DFT results

Crystal, Space group, System, Method, Remark, Result, experimental value
Na₂CN₂, "C2/m, no. 12", -, PET-OMat-S (machine-learned potential), -, E_form -0.54 eV atom⁻¹, -
Rb₂PdSe₂, "Immm, no. 71", -, mTASK, -, theoretical bandgap 1.60 eV, -
LuO₃, "Cmcm, no. 63", +1% biaxial strain in the (001) plane, hybrid DFT (HSE06), -, average volume per atom 11.8 Å^3/atom, -
Ti₂Ge, "I4/mmm, no. 139", -, DFT (LDA), -, D(E) averaged from about 0.2 eV below to about 0.2 eV above E_F 0.701 states/eV per atom; Fermi velocity averaged over the Fermi surface 2.280 10⁵ m/s, -
SrZrBi₂O₈, "C2/m, no. 12", -, DFT (r2SCAN), -, electron effective mass 0.27 m0, -
NaSnCl₃, "R3c, no. 161", -, DFT (PBEsol), -, compression modulus 15 GPa, -
FeIr₃, "P2/m, no. 10", -, r²SCAN+rVV10, -, average volume per atom 13.7 Å^3/atom, -
SrAg2Se2, P-3m1, -, PET-OMAD-S (machine-learned potential), without LO-TO splitting, maximum zone-center phonon frequency (no LO-TO splitting) 164 1/cm, -
AlAsO₄, "Cmmm, no. 65", -, PET-OMAD-S (machine-learned potential), -, average volume per atom 9.2 Å^3/atom, AlAsO4 (P3121): volume = 13.66 Å³/atom (diffraction)
In₂Ga₂Sb₃As, "P3m1, no. 156", -1.5% biaxial strain in the (0001) plane, DFT (r2SCAN), -, average volume per atom 29.8 Å^3/atom, -
Cs₂OsO₂F₄, "C2/m, no. 12", +2.4% uniaxial strain along [001], DFT (PBEsol), without LO-TO splitting, maximum zone-center phonon frequency (no LO-TO splitting) 927 1/cm, -
Hf2W2N3, Imm2, -, DFT (PBEsol), -, E_form -0.93 eV atom⁻¹, -
La₄Se₃SCl₄, "Pm, no. 6", +2.4% biaxial strain in the (001) plane, optB88-vdW, -, theoretical E_g^dir 1.450 eV, -
GaPd₂Cu, "Fm3̄m, no. 225", -, DFT (r2SCAN), -, average volume per atom 13.7 Å^3/atom, -
ordered Sn₀.₂₅Ge₀.₁₂₅Si₀.₆₂₅, "P4̄2m, no. 111", -, DFT (r2SCAN), -, average volume per atom 23.8 Å^3/atom, -
Ti₃Sn₂S₅Se₅, "P3m1, no. 156", -, DFT (LDA), -, D(E) averaged from about 0.4 eV below to about 0.4 eV above E_F 0.303 states/eV per atom, -